Simulation summary

Compound  Space group  Case  Method  Remark  Result  lab value
antiperovskite Sr3SnO  Pm-3m  -  r2SCAN  -  lattice constant a 5.147 Å; density 4.842 g/cm³; mean distance to the nearest neighbour 2.787 Å  a = 5.138 Å (cubic antiperovskite, X-ray diffraction), density 4.78 g/cm³ (perovskite type)
Zn5S3Se2  R3m  -1.5% uniaxial strain along [0001]  PBEsol  -  hole mass (harmonic mean over directions) 0.356 m_e; energy relative to the unstrained cell 1.762 meV/atom; uniaxial stress, positive in tension -1.709 GPa  -
spinel cadmium indate  Fd-3m  under 12 GPa pressure  DD-r²SCANH  -  theoretical smallest direct gap 3.659 eV  -
C38H52N2S2  P-1  -  rVV10  doubtful: the cell isn't fully relaxed  volume 8 Å³ per atom  volume 8.95 Å³/atom (100 K, diffraction)
HfZrB  P2_1/m  P21/m ordering, 64% unlike pairs  PBEsol  -  volume 16 Å³ per atom  -
Sc2GaAlN4  I-4  uniaxially strained by +1.5% along [110]  r2SCAN  -  energy relative to the unstrained cell 1.151 meV/atom; uniaxial stress, positive in tension 1.925 GPa  -
In3PAs2  I-4m2  -  GFN1-xTB (tight binding)  without LO-TO splitting  highest zone-center phonon 331 cm⁻¹  -
carbon disulfide  Pbcn  -  vdW-DF3-opt2  -  theoretical smallest direct gap 3.019 eV  -